Computed values

1. rhombohedral Zn2HfSnO6 [R3, #146], +0.8% biaxial strain in the (10-10) plane: DFT-PBE calculated band gap 2.5 eV
2. tetragonal Sr2IrVO6 [I4/m, #87], +2% biaxial strain in the (110) plane: DFT-PBE calculated band gap 0.2 eV
3. tetragonal WTiO4 [I-4m2, #119], +3% biaxial strain in the (001) plane: DFT-PBE density of states within about 0.2 eV of the Fermi level 0.461 states/eV per atom, energy relative to the unstrained cell 36.41 meV/atom, mean in-plane stress, positive in tension 15.92 GPa
4. zinc-blende SiGe [F-43m], +1.5% biaxial strain in the (001) plane: PET-MAD-S 1.6 (machine-learned potential) (remark: without LO-TO splitting) highest zone-center phonon frequency 405 cm⁻¹ [observed: Si0.5Ge0.5 (diamond-type random alloy, Fd-3m): highest zone-centre phonon = 490 cm⁻¹ (film, 300 K, Raman scattering)]
5. trigonal InGaAlN3 [P3m1, #156]: DFT-PBE mean electron effective mass 0.12 electron masses
6. cubic ordered Zn0.5Cd0.5Ni2O4 [F-43m, #216]: DFT-PBE density of states within about 0.4 eV of the Fermi level 0.503 states/eV per atom, spin polarisation near the Fermi level 83.37 %, largest spin moment on one atom 0.757 μB
7. trigonal In2Al2N3Sb [P3m1, #156]: r2SCAN+D3(BJ) density of states within about 0.2 eV of the Fermi level 0.122 states/eV per atom
8. rock-salt CuCl: PET-MAD-S 1.6 (machine-learned potential) energy relative to the wurtzite structure 143.6 meV/atom
9. monoclinic Cu2Ni3Sn2 [Cm, #8], +2.4% biaxial strain in the (100) plane, other dimensions held: DFT-PBE mean distance to the nearest neighbour 2.455 Å, shortest distance from Sn to its first shell of neighbours 2.567 Å, longest distance from Sn to its first shell of neighbours 3.148 Å
10. In3GaS4 [I-42m]: PET-OMat-S (machine-learned potential) volume 25 Å³ per atom
11. rhombohedral CuMo3 [R-3m, #166]: DFT-PBE formation energy 0.4 eV per atom
12. rhombohedral ZnSiN2 [R3m, #160], -2.4% biaxial strain in the (0001) plane: HSE06@PBE calculated band gap 2.3 eV